DFT results

Calculations on a sheet of CdMgCl4 with PBE+D3(BJ) yield an E_vac − E_CBM of 3.99 eV.
Calculations on hexagonal InSb (space group P6_3/mmc) with r2SCAN yield a crystal density of 6.876 g/cm³, a mean distance to the closest neighbouring atom of 3.058 Å, a lattice parameter a of 4.259 Å, a c lattice constant of 7.274 Å and a minimum distance from In to any other atom of 3.058 Å. Experimentally, InSb (F-43m) has a density of 5.775 g/cm³ (298 K).
Calculations on rhombohedral Pd6GeBi (space group R-3m) (biaxial ε∥ = +1.5%, (0001) plane) with r2SCAN yield a lattice parameter a of 4.576 Å, a c lattice constant of 21.78 Å, a crystal density of 11.61 g/cm³, a mean distance to the closest neighbouring atom of 2.617 Å, a shortest Bi–neighbor distance in the first coordination shell of 2.887 Å and a longest Bi bond length in the first coordination shell of 3.139 Å.
Calculations on tetragonal Pb2HfTiO6 (space group P4/mmm) with MACE-MPA-0 (machine-learned potential) yield a mean atomic volume of 13.5 A^3/atom.
With r2SCAN, we obtain for MnFe2Co (space group Pmmm) (remark: doubtful: it includes the strain energy of another functional's geometry) a formation energy of 0.15 eV atom⁻¹.
Calculations on monoclinic BiSb3S2Te4 (space group Cm) (uniaxial [100] strain of +0.8%) with PBE+D3(BJ) yield a lattice parameter a of 19.68 Å, a cell length b of 4.166 Å, a c lattice constant of 7.200 Å, a crystal density of 6.521 g/cm³, a mean distance to the closest neighbouring atom of 2.890 Å and a shortest Bi–neighbor distance in the first coordination shell of 3.022 Å.
With PBE, we obtain for orthorhombic Cd2Sn2STe3 (space group Pmmm) (keeping the Ge2Sn2STe3 lattice) a near-Fermi-level density of states (DOS, window half-width ≈ 0.2 eV) of 0.206 states/eV per atom.
With HSE06, we obtain for a sheet of BaGeO2 (keeping the PbGeO2 lattice) an E_vac − E_CBM of 0.95 eV.
With PBEsol, we obtain for hexagonal Pd2PtNiGe2 (space group P-6m2) a lattice parameter a of 4.162 Å, a c lattice constant of 5.654 Å, a crystal density of 11.98 g/cm³ and a mean distance to the closest neighbouring atom of 2.505 Å.
With PBEsol, we obtain for cubic TaSTe (space group F-43m) (keeping the ReSTe lattice) (remark: doubtful: the average over energy may be far from the value at the Fermi level itself, and can even change the other way) a near-Fermi-level density of states (DOS, window half-width ≈ 0.4 eV) of 0.652 states/eV per atom.
Calculations on monoclinic VPtTe4 (space group P2/m) (biaxial ε∥ = -3%, (001) plane) with PBE+D3(BJ) yield a computed energy band gap of 0.00 eV.
Calculations on rhombohedral Nb3V3Sn2 (space group R32) with rSCAN (remark: doubtful: it includes the strain energy of another functional's geometry) yield a formation energy of -0.12 eV atom⁻¹.
Calculations on a sheet of WMo3SSe7 (+2% equibiaxial in-plane strain) with r2SCAN yield a CBM effective mass of 0.41 m0.
With MACE-MPA-0 (machine-learned potential), we obtain for tetragonal Zn3SeTe2 (space group I-4m2) an elastic stiffness constant C44 of 29.76 GPa, a Poisson's ratio νH in the Hill approximation of 0.305, a longitudinal wave velocity of the polycrystalline aggregate of 3.805 km/s, an isotropic aggregate VS of 2.014 km/s and a Debye temperature derived from elastic moduli of 221.3 K.
With PBEsol, we obtain for orthorhombic ScTaO4 (space group Pmn2_1) a bulk modulus K of 112 GPa.
With LDA, we obtain for monoclinic In3AlGa2S3Se3 (space group Cm) a CBM effective mass of 0.13 m0.
Calculations on Al2NP (space group R3m) (-2.4% biaxial strain in the (0001) plane) with vdW-DF-cx yield a mean atomic volume of 14.8 A^3/atom.
Calculations on rhombohedral CoCu (space group R-3m) with MEAM (force field) yield an elastic stiffness constant C44 of 56.79 GPa, a Poisson's ratio νH in the Hill approximation of 0.347, a longitudinal wave velocity of the polycrystalline aggregate of 5.719 km/s, an isotropic aggregate VS of 2.766 km/s and a Debye temperature derived from elastic moduli of 408.8 K.
With PBE, we obtain for monoclinic SnSi3Ge4 (space group Cm) (+1.6% (001) biaxial strain, out-of-plane dimension fixed) a strain energy per atom of 5.685 meV atom⁻¹ and an average in-plane normal stress (+ tensile, − compressive) of 2.401 GPa.
Calculations on 2H-ScCuO2 (3 GPa) with LAK (remark: doubtful) yield a directionally averaged hole effective mass (harmonic mean) of 5.259 m0.
Calculations on a sheet of AlTaS2Se2 with PBE yield a mean distance to the closest neighbouring atom of 2.469 Å, a distance between the outermost atomic planes of 3.033 Å, a lattice parameter a of 3.480 Å, a cell length b of 6.241 Å and a ⟨d⟩ from the Al site to its 5 NNs of 2.483 Å.
With PBEsol, we obtain for a sheet of Pd2SeTe (keeping the Ni2SeTe lattice) a mean distance to the closest neighbouring atom of 2.559 Å, a distance between the outermost atomic planes of 3.856 Å and a ⟨d⟩ from the Pd site to its 8 NNs of 2.559 Å.
With HSE06@PBE, we obtain for orthorhombic HfGeSi2O8 (space group Imm2) (biaxial ε∥ = +2%, (001) plane) a computed direct gap Eg,dir of 4.460 eV.
Calculations on rhombohedral TaWSi2 (space group R-3m) with PET-OMAD-S (machine-learned potential) (remark: doubtful: it relaxed to a cell whose proportions differ from the given one's by over 8%; without LO-TO splitting) yield a highest optical phonon frequency at Γ of 365 1/cm.
With PBE, we obtain for tetragonal AlVO4 (space group I-4m2) a crystal density of 3.767 g/cm³, a mean distance to the closest neighbouring atom of 1.882 Å, a lattice parameter a of 3.697 Å, a c lattice constant of 9.152 Å and a ⟨d⟩ from the Al site to its 4 NNs of 1.894 Å.
With PBE, we obtain for rutile (TiO2) (biaxial ε∥ = -1.2%, (100) plane) a mean atomic volume of 10.6 A^3/atom. Measurements on unstrained TiO2 (P42/mnm) find a volume of 10.40 Å³/atom (diffraction).
Calculations on orthorhombic RhIr3O8 (space group Cmmm) (+2% (001) biaxial strain, out-of-plane dimension fixed) with MACE-MPA-0 (machine-learned potential) yield a strain energy per atom of 12.99 meV atom⁻¹ and an average in-plane normal stress (+ tensile, − compressive) of 9.006 GPa.
Calculations on cubic Tl3NbSe4 (space group I-43m) (keeping the Tl3VSe4 lattice) with PBE yield a static εr of 19.7.
Calculations on monoclinic HfTiSiGe (space group Pm) with WC yield a near-Fermi-level density of states (DOS, window half-width ≈ 0.4 eV) of 0.522 states/eV per atom.
Calculations on cubic antiperovskite Ni3GaN (keeping the Mn3GaN lattice) with PBEsol yield a total magnetic moment per atom of 0.00 μB/atom.
With mBJ, we obtain for monoclinic NaCrSe2 (space group C2/m) (remark: not the ground state; doubtful) a CBM effective mass of 0.89 m0.
Calculations on orthorhombic tridymite (SiO2) (space group C2221) (+2% uniaxial strain along [010]) with PBE yield a strain energy per atom of 1.191 meV atom⁻¹ and an applied uniaxial stress (σ > 0 for tension) of 1.411 GPa.